Computed values

Formula  Space group  System  Functional  Remark  Calculated E_gap [eV]  measured
r-boron nitride  R3m, rhombohedral  pressurized to 6 GPa  HSE  -  5.14  BN (3-layer polytype, R3m) at ambient pressure: optical gap = 5.95 eV (8 K, micro-photoluminescence)
MgPd₄O₈  R3̄m, rhombohedral  -  PBEsol+DMFT  -  1.09  -
Cu₂HgAl₂S₅  P1, triclinic  ordered, space group Cm, 68% unlike pairs  r²SCAN  -  0.88  -
AlCrRh₄Ga₂  P4/mmm, tetragonal  pressurized to 9 GPa  HSE  -  0.00  -
NaAg₃HfS₄  Imm2, orthorhombic  -  MS0  -  1.64  -
Sc₂MnFeIr₂Al₂  P4̄m2, tetragonal  -  HSE  -  0.00  -
C₁₀H₈N₂S₂  P2₁/c, monoclinic  pressurized to 2 GPa  GW (G0W0@r²SCAN)  -  4.42  -
TiNiAl₄  I2₁2₁2₁, orthorhombic  -  HSE12  -  0.00  -
COSe  R3m, rhombohedral  in the COS lattice  QSGW  -  7.71  -
Sr2PdLiAs2  P-6m2  +1% uniaxial strain along [010]  N12-SX  -  0.00  -
BaTiSb₂  Cmcm, orthorhombic  -  OFR2  -  0.00  -
YHCl2  P63/mmc  +1% uniaxial strain along [1-100]  DD-RSH-CAM  -  6.56  -
Ba2Y2O4IBr  P4mm  -  MN12-SX  -  3.61  -
ordered Mg₂Si₀.₅Ge₀.₅O₄  F4̄3m, cubic  (001)-plane biaxial strain: -0.75%  r²SCAN  -  4.83  -
VAu₂  Cmcm, orthorhombic  -3% axial strain in the [100] direction  HSE  doubtful  0.00  -
Mg₃LiHg₂  P4/mmm, tetragonal  -  DFT-LDA  -  0.00  -
InSb₃S₂Te₄  Pm, monoclinic  (001)-plane biaxial strain: -2%  HSE06+D3  -  0.48  -
thortveitite-type magnesium pyroarsenate  -  +2% axial strain in the [010] direction  HSE  -  5.34  -
ordered HfSSe₀.₅Te₀.₅  Cm, monoclinic  pressurized to 1 GPa  HSE06+D3(BJ)  doubtful  0.26  -
C₈H₉NSe  P1̄, triclinic  pressurized to 1.5 GPa  rVV10  -  1.75  -
Ag₂GeS₃  Cmc2₁, orthorhombic  -  HSE  -  1.69  band gap = 2.04 eV (powder, UV-vis diffuse reflectance)
rhombohedral perovskite BiAlO₃  -  -1.2% axial strain in the [112̄0] direction  r²SCAN  -  3.33  -
VSnNbS₆  R3, rhombohedral  -  HSE06+D3(BJ)  -  0.00  -
CaRhCl₆  R3̄, rhombohedral  [0001]–[112̄0] shear strain: +3.38%  PBEsol+DMFT  -  0.00  -
orthorhombic bismuth selenide  -  [010]–[001] shear strain: +2.25%  PBE0-1/3  -  2.63  unstrained Bi2Se3 (tetradymite type, R-3m): band gap = 0.28 eV
platinum diarsenide  Pa3̄, cubic  -  HSEsol  -  0.58  band gap = 0.5 eV
TlInSe  C2/m, monoclinic  -  r²SCAN  -  0.00  -
ordered LuIn₀.₅Ga₀.₅CO  P3m1, trigonal  -  HSE  -  2.08  -
Ca₂Ir₄InGe₃  P4̄m2, tetragonal  -2.4% axial strain in the [001] direction  HSE  -  0.00  -
Y2TaP3O  Immm  -  GGA-PBEsol  -  0.00  -
Bi₆O₈S  R3̄, rhombohedral  -  r²SCAN0  -  3.69  -
LaIrSbO₆  P3̄1m, trigonal  -  optB88-vdW  -  0.00  -